Ga6P5As (No. 8) was studied in MACE-MPA-0 (machine-learned potential), where its lowest optical phonon at the zone centre (negative if imaginary) equals 61.85 cm⁻¹.

In7PAs6 (No. 146) (+3% biaxial strain in the (11-20) plane, other dimensions held) was studied in PET-OMat-S (machine-learned potential), where its energy relative to the unstrained cell equals 18.31 meV/atom and its mean in-plane stress, positive in tension equals 3.093 GPa.

Within DFT (PBE), Zn6S5Te (No. 8) (+2% uniaxial strain along [100]) is found to have a volume of 21.8 Å³/atom.

EuIn2Si2 (P4mm) was studied in WC, where its net magnetic moment equals 1.37 μB/atom.

Within DFT (PBEsol), L12-ordered CoPd3 (at 4 GPa) is found to have a volume of 13.4 Å³/atom.

Ba2TiSnO6 (P4/mmm) was studied in DFT (PBE), where its volume equals 13.8 Å³/atom.

Within PET-OMat-S (machine-learned potential), HfZr2NbO8 (No. 25) is found to have a volume of 11.3 Å³/atom.

A two-dimensional (2D) nanosheet of As2Te3 was studied in DFT (PBE), where its mean electron effective mass equals 0.11 m_e.

YTaO4 (No. 12) (-1% uniaxial strain along [100]) was studied in DFT (PBE), where its volume equals 15.5 Å³/atom. Experiment gives unstrained YTaO4 (P2/c) a volume of 12.22 Å³/atom (diffraction).

Within MACE-MPA-0 (machine-learned potential), Mg6CdZnO8 (Cmmm) is found to have a lowest optical phonon at the zone centre (negative if imaginary) of 108.4 cm⁻¹.

Within DFT (PBEsol), ordered AlP0.25Sb0.75 (No. 25) is found to have a volume of 26.8 Å³/atom.

ZrVSe4 (No. 123) was studied in DFT (r2SCAN), where its largest spin moment on one atom equals 2.022 μB.

CoNiGeSi (No. 31) (-0.75% uniaxial strain along [100]) was studied in DFT (PBE), where its volume equals 12.7 Å³/atom.

Within MACE-MPA-0 (machine-learned potential), WNiSi2 (No. 123) is found to have a formation energy of -0.18 eV/atom.

Within PET-OMat-S (machine-learned potential), MoAg (P21/m) is found to have a formation energy of 0.40 eV/atom.

Within WC, Co2Ni3Si10 (No. 139) (at 6 GPa) is found to have a density of states within about 0.4 eV of the Fermi level of 0.169 states/eV per atom.

Within GW (G0W0 from PBEsol), ordered AlTe0.5Se0.25S0.25 (No. 156) (-3% biaxial strain in the (0001) plane) is found to have a calculated band gap of 1.13 eV.

Within DFT (PBE), ordered Hg0.5Zn0.5S (No. 156) (remark: doubtful: it includes the strain energy of another functional's geometry) is found to have a formation energy of -0.44 eV/atom.

Within Tersoff (force field), GeSi11 (P-4m2) (+3.6% biaxial strain in the (001) plane) is found to have a volume of 20.9 Å³/atom.

WMoO6 (P4/mmm) (at 10 GPa) was studied in LAK, where its calculated smallest direct gap equals 0.756 eV.

Within rev-vdW-DF2, TiTa (No. 221) is found to have a density of states within about 0.2 eV of the Fermi level of 2.002 states/eV per atom, a mean Fermi velocity of 3.757 10⁵ m/s and an energy relative to the P-6m2 structure of -43.13 meV/atom.

CuNiP (No. 189) was studied in DFT (LDA), where its density of states within about 0.2 eV of the Fermi level equals 0.511 states/eV per atom.

Within DFT (PBEsol), CaAsO3 (No. 225) is found to have a calculated band gap of 0.33 eV.

Within DFT (r2SCAN), MoFeAl6 (No. 12) (+2.4% biaxial strain in the (100) plane) is found to have a density of states within about 0.2 eV of the Fermi level of 0.392 states/eV per atom.

Ge (at 1.5 GPa) was studied in GFN1-xTB (tight binding), where its longitudinal speed of sound in a polycrystal equals 4.972 km/s, its transverse speed of sound in a polycrystal equals 2.644 km/s and its elastic Debye temperature equals 305.4 K. In experiments on Ge (Fd-3m) at ambient pressure, the longitudinal speed of sound is 5.18 km/s (293 K). In experiments on Ge (cubic, Fd-3m) at ambient pressure, the transverse speed of sound is 3.207 km/s (0 K). In experiments on Ge (diamond type, Fd-3m) at ambient pressure, the Debye temperature is 360 K.

Na5AgF6 (No. 10) (+2.4% uniaxial strain along [100], other dimensions held) was studied in DFT (PBE), where its energy relative to the unstrained cell equals 1.443 meV/atom and its uniaxial stress, positive in tension equals 1.772 GPa.

ScCoGa5 (No. 123) was studied in DFT (PBE), where its density equals 6.574 g/cm³, its mean distance to the nearest neighbour equals 2.577 Å, its lattice constant a equals 4.148 Å, its lattice constant c equals 6.643 Å and its mean distance from the Sc site to its 12 nearest neighbours equals 2.906 Å.

Within CHGNet 0.3.0 (machine-learned potential), ordered In0.5Ga0.5As (No. 160) (on the lattice of InGaSb2) (remark: without LO-TO splitting) is found to have a highest zone-center phonon frequency of 161 cm-1.

Within MACE-MPA-0+D3(BJ) (machine-learned potential), Sr2BiTaO6 (No. 87) is found to have a volume of 15.0 Å³/atom.

Within DFT (PBEsol), K2FCl (No. 123) is found to have a lowest optical phonon at the zone centre (negative if imaginary) of -78.49 cm⁻¹.

Within LAK, CdZrO3 (No. 221) (on the lattice of CaZrO3) is found to have a calculated band gap of 0.00 eV.

ZrGe2N4 (No. 160) (-1.5% uniaxial strain along [0001]) was studied in DFT (PBEsol), where its mean transverse strain equals 0.431 %.